Task: estimate the PET-OMAD-S (machine-learned potential) result for 2H delafossite CuGaO<sub>2</sub>.
Answer: volume 10.9 Å³ per atom
Measurements on CuGaO2 (R-3m) find a volume of 11.32 Å³/atom (diffraction).

Task: estimate the PBE+D3(BJ) result for blue gold (AuIn<sub>2</sub>) (ε_[001] = +1%, uniaxial).
Answer: volume 23.9 Å³ per atom
In the lab, unstrained AuIn2 (Fm-3m) shows a volume of 22.91 Å³/atom (diffraction).

Q: What does Stillinger-Weber (force field) give for CdHgTe2 (R3m)?
A: The volume is 33.8 Å³ per atom.

Q: What does MACE-MPA-0 (machine-learned potential) give for φ-AgIn<sub>2</sub> (#140)?
A: The volume is 23.3 Å³ per atom.
Experiment gives it a volume of 22.17 Å³/atom (diffraction).

Q: What does PBEsol give for α-NiS (#194) (ε_[1-100] = -1.6%, uniaxial)?
A: The volume is 12.7 Å³ per atom.
When unstrained NiS (P63/mmc) is measured, the volume is 13.71 Å³/atom (300 K, diffraction).

Q: What does SevenNet-0 (machine-learned potential) give for WMoNSi (#25)?
A: The volume is 13.2 Å³ per atom.

Task: estimate the PBEsol result for ZrTaC2 (P4/mmm) (1 + 1 superlattice).
Answer: volume 11.7 Å³ per atom

Q: What does PBEsol give for rock-salt SrTe (ε_[001] = -3%, uniaxial)?
A: The volume is 35.3 Å³ per atom.

Task: estimate the LDA result for β-brass (CuZn) (Pm-3m).
Answer: volume 11.8 Å³ per atom
As measured, it has a volume of 12.77 Å³/atom (diffraction).

Task: estimate the AM05 result for W (#191).
Answer: volume 16.0 Å³ per atom
Measurements on W (Im-3m) find a volume of 15.85 Å³/atom (298 K, diffraction).

Task: estimate the optB88-vdW result for TaPd2 (Immm).
Answer: volume 15.9 Å³ per atom
In experiments on it, the volume is 15.36 Å³/atom (diffraction).

Task: estimate the PET-OMAD-S (machine-learned potential) result for CdZnS<sub>2</sub> (#156).
Answer: volume 21.9 Å³ per atom